Crystal, Symmetry, Case, Theory, Remark, Result, experimental value
In6GaP7, P1, "neutral Ga-on-In antisite (site 3 of 3), 28-atom cell", HSE06, -, calculated width of the largest electronic gap close to EF 1.466 eV; calculated HOMO-LUMO energy gap ΔEHL 1.466 eV, -
H2Ti6O13, C2/m, "neutral H vacancy, 42-atom cell", HSE06, -, calculated width of the largest electronic gap close to EF 2.510 eV; calculated HOMO-LUMO energy gap ΔEHL 2.110 eV; total spin moment ms of the cell 1 μB; maximum site-projected spin moment 0.768 μB, -
gallium(II) sulfide, "R-3m, no. 166", "aluminum at the gallium position, 7.14% Al", r²SCAN+D3(BJ), -, calculated width of the largest electronic gap close to EF 1.966 eV; calculated HOMO-LUMO energy gap ΔEHL 1.966 eV, "GaS (3-layer polytype, R-3m): band gap 2.55 eV (film, room-temperature photoluminescence)"
BaCo2P2O8, "R-3, no. 148", "neutral cobalt vacancy defect, 52-atom cell", HSE06, "doubtful: the cells may differ in a second way, such as a distortion that only some of them made, so their differences needn't come from the stated change", calculated width of the largest electronic gap close to EF 2.227 eV, -
InGa5Sb6, "P2, no. 3", -, HSE06, -, calculated width of the largest electronic gap close to EF 0.594 eV; calculated HOMO-LUMO energy gap ΔEHL 0.594 eV, -
α-PbO2-type germania, -, "tantalum at the germanium position, 12.5% Ta", PBEsol, -, calculated width of the largest electronic gap close to EF 1.932 eV; calculated HOMO-LUMO energy gap ΔEHL 0.000 eV, "undoped GeO2 (rutile, P42/mnm): optical gap 5.35 eV (direct-allowed transition)"
Ga4BAs5, "I-4, no. 82", "neutral gallium-on-boron antisite defect, 40-atom cell", HSE06, -, calculated width of the largest electronic gap close to EF 1.835 eV; calculated HOMO-LUMO energy gap ΔEHL 1.835 eV, -
CsH4AlO2F4, C2/c, "neutral Al interstitial, 24-atom cell", LDA, -, calculated width of the largest electronic gap close to EF 3.163 eV; calculated HOMO-LUMO energy gap ΔEHL 0.746 eV, -
Ag2CdO4, "C2/c, no. 15", -, evGW@r²SCAN, -, calculated width of the largest electronic gap close to EF 2.317 eV; calculated HOMO-LUMO energy gap ΔEHL 2.317 eV, -
Cs4Ti3S14, C2/c, "Hf substituting for Ti (8-fold site), 1 in 6", TPSS, -, calculated width of the largest electronic gap close to EF 1.459 eV; calculated HOMO-LUMO energy gap ΔEHL 1.459 eV, -
pyrite-type GeN2, -, -, r²SCAN0, -, calculated width of the largest electronic gap close to EF 4.897 eV; calculated HOMO-LUMO energy gap ΔEHL 4.897 eV, -
Cs6OTe2, P-3, "I substituting for Te, 1 in 6", HSE06, -, calculated width of the largest electronic gap close to EF 2.041 eV; maximum site-projected spin moment 0.006 μB, -
delafossite cuprous aluminate, "R-3m, no. 166", "lead at the copper position, 6.25% Pb", DD-r²SCANH, -, calculated width of the largest electronic gap close to EF 1.726 eV; calculated HOMO-LUMO energy gap ΔEHL 0.000 eV; total spin moment ms of the cell 1 μB; maximum site-projected spin moment 0.080 μB, -
BaGa2B2O7, "Cmcm, no. 63", "indium at the gallium position, 1 in 4", MS1, -, calculated width of the largest electronic gap close to EF 4.245 eV; calculated HOMO-LUMO energy gap ΔEHL 4.245 eV, -
Li3RhH4, "Cmcm, no. 63", "neutral hydrogen vacancy defect (site 2 of 2), 48-atom cell", PBEsol, -, calculated width of the largest electronic gap close to EF 0.240 eV; calculated HOMO-LUMO energy gap ΔEHL 0.240 eV, -
In5Ga3P6Sb2, Fmm2, -, vdW-DF, -, calculated width of the largest electronic gap close to EF 0.481 eV; calculated HOMO-LUMO energy gap ΔEHL 0.481 eV, -
MgZn2WO6, "R3, no. 146", "neutral tungsten vacancy defect, 40-atom cell", TASK, -, calculated width of the largest electronic gap close to EF 2.344 eV; calculated HOMO-LUMO energy gap ΔEHL 0.480 eV, -
ZnN6, "C2, no. 5", "phosphorus at the zinc position, 12.5% P", HSE06, -, calculated width of the largest electronic gap close to EF 1.872 eV; calculated HOMO-LUMO energy gap ΔEHL 1.872 eV; total spin moment ms of the cell 1 μB; maximum site-projected spin moment 0.335 μB, -
Mg2RuH4, "Cmcm, no. 63", "lithium at the magnesium position, 1 in 16", HSE06, doubtful: the cell isn't fully relaxed, calculated width of the largest electronic gap close to EF 1.329 eV; calculated HOMO-LUMO energy gap ΔEHL 0.000 eV, -
Ga3AlAs2Sb2, Amm2, "Ge substituting for As (next to 2 Al and 2 Ga), 12.5% Ge", HSE06, -, calculated width of the largest electronic gap close to EF 0.532 eV; calculated HOMO-LUMO energy gap ΔEHL 0.000 eV, -
wurtzite-derived Mg2PN3, -, "beryllium at the magnesium position, 1 in 16", r2SCAN, -, calculated width of the largest electronic gap close to EF 4.388 eV; calculated HOMO-LUMO energy gap ΔEHL 4.388 eV, "undoped Mg2PN3 (Cmc21): band gap 5.0 eV (powder, diffuse reflectance)"
MgNi2O4, "I41/amd, no. 141", -, B3LYP, -, calculated width of the largest electronic gap close to EF 2.253 eV; calculated HOMO-LUMO energy gap ΔEHL 2.253 eV; maximum site-projected spin moment 0.853 μB, -
cesium hydride, "P-6m2, no. 187", "rubidium at the cesium position, 1 in 18", SCAN, -, calculated width of the largest electronic gap close to EF 3.094 eV; calculated HOMO-LUMO energy gap ΔEHL 3.094 eV, CsH (Fm-3m): band gap 4.4 eV (at zero pressure)
Cd4HgS2Se3, "Cm, no. 8", "neutral native selenium interstitial, 30-atom cell", PBEsol0, -, calculated width of the largest electronic gap close to EF 1.924 eV; calculated HOMO-LUMO energy gap ΔEHL 1.924 eV, -